Computed values

Within r²SCAN, C2CrTi (No. 194) is found to have a volume per atom of 9.1 Å³/atom.
In experiments on MoTe2 (P63/mmc), the volume is 24.96 Å³/atom (diffraction). 2H-MoTe2 (P63/mmc) was studied in r2SCAN+D4, where its volume per atom equals 25.9 Å³/atom.
Within r²SCAN, Fe10O27Sr10 (No. 25) is found to have a shear modulus μ of 80 GPa and an elastic modulus (E) of 203 GPa.
Within r²SCAN, the (010) surface of Fe5Ir (Cmmm) is found to have a work function of 3.59 eV.
Within r²SCAN, Mo5Nb6Ru (No. 71) (remark: 59% if the elements aren't told apart) is found to have a fraction of the Wulff shape covered by the predominant {hkl} family of 36 %.
Within r2SCAN+rVV10, AgMg3Se4 (No. 221) is found to have a shear modulus μ of 42 GPa and an elastic modulus (E) of 105 GPa.
Within HSE, chrysoberyl (Al2BeO4) is found to have a HSE06 Fermi surface complexity factor for electrons of 1, an effective mass m* of electrons along the axis of smallest mass from the HSE06 hybrid functional of 0.41 m₀, an effective mass m* of electrons along the axis of largest mass from the HSE06 hybrid functional of 0.46 m₀, a HSE06 minimum direct CB1–CB2 splitting near the CBM of 1.72 eV, an assured Nv*K* for electrons (HSE06) of 1 and an assured HSE06 electron DOS effective mass of 0.43 m₀.
a (001)-oriented Cd8Cu16RuS16Sn7Te16 surface (No. 42) was studied in r2SCAN+rVV10, where its surface energy per unit area equals 0.49 J/m^2.
CaLiP (No. 62) was studied in optB86b-vdW, where its volume per atom equals 18.7 Å³/atom.
BaCu2O2 (No. 141) was studied in HSE, where its HSE06 minimum same-k energy spacing from the lowest conduction band to the next near the conduction band minimum (up to 5 eV) equals 0.83 eV.
When NbZn3 (Pm-3m) is measured, the volume is 15.22 Å³/atom (diffraction). L12 NbZn3 was studied in GGA-PBEsol, where its volume per atom equals 14.6 Å³/atom.
When B2Ir3Y (C2/m) is measured, the volume is 13.18 Å³/atom (diffraction). Within r²SCAN, B2Ir3Y (No. 191) is found to have a volume per atom of 13.4 Å³/atom.
Within the study of a defect in DD-RSH-CAM (with r2SCAN+rVV10's lattice and size correction), an interstitial hydrogen atom (H_{i}) in OS8 (No. 29) is found to have an acceptor charge transition level (CTL) of the defect above EV in DD-RSH-CAM of 2.89 eV, a deepest defect level from the nearest band edge (DD-RSH-CAM) of 2.22 eV, a DD-RSH-CAM donor level of Hi below the conduction band minimum of 2.23 eV and a formation energy of interstitial H⁺ with the Fermi level at the valence band maximum (DD-RSH-CAM, H2 gas reference) of -0.86 eV.
Experimentally, BiLaPd (F-43m) has a band gap of 0.05 eV (polycrystal, thermal activation of resistivity above room temperature). Within HSE, half-Heusler BiLaPd is found to have a calculated Eg (direct) of 0.96 eV and a calculated E_gap with SO coupling of 0.24 eV.
In the lab, N2U (Fm-3m) shows a volume of 12.40 Å³/atom (diffraction). N2U (No. 225) was studied in r2SCAN+rVV10, where its volume per atom equals 12.1 Å³/atom.
Within r²SCAN, a (010)-oriented IrMn2 surface (No. 65) is found to have a surface energy per unit area of 2.47 J/m^2.
Measurements on MgO6Ta2 (P42/mnm) find a volume of 11.38 Å³/atom (diffraction). Within GGA-PBEsol, MgO6Ta2 (No. 136) (compare: structure) is found to have a GGA-PBEsol atomic volume of 11.39 Å³/atom and an energy of formation ΔEf (GGA-PBEsol) of -2.924 eV per atom.
CdHg3Te4 (No. 215) was studied in HSEsol, where its formation energy per atom equals -0.33 eV per atom.
Within G0W0 with spin-orbit coupling, Ag8Cd4HfSe8Si3Te8 (No. 5) is found to have a calculated energy gap of 1.46 eV.
Within r²SCAN, a (10-11)-oriented Co12Mn5Y2 surface (No. 166) is found to have a r²SCAN ΔE_ads(F) of -2.314 eV.
Within r²SCAN, Ca3Bi2Ge3O12 (Ia-3d) is found to have a calculated Eg (direct) of 3.29 eV and a calculated E_gap with SO coupling of 2.85 eV.
MgVO3 (P-1) was studied in r²SCAN, where its K0 equals 175 GPa.
Within r²SCAN, Bi2SrTe4 (No. 62) is found to have a magnetization M of 0.00 Bohr magnetons per atom.
Within r²SCAN, a (100)-oriented As16Be7Ge8Os surface (No. 1) is found to have a surface energy per unit area of 0.75 J/m^2.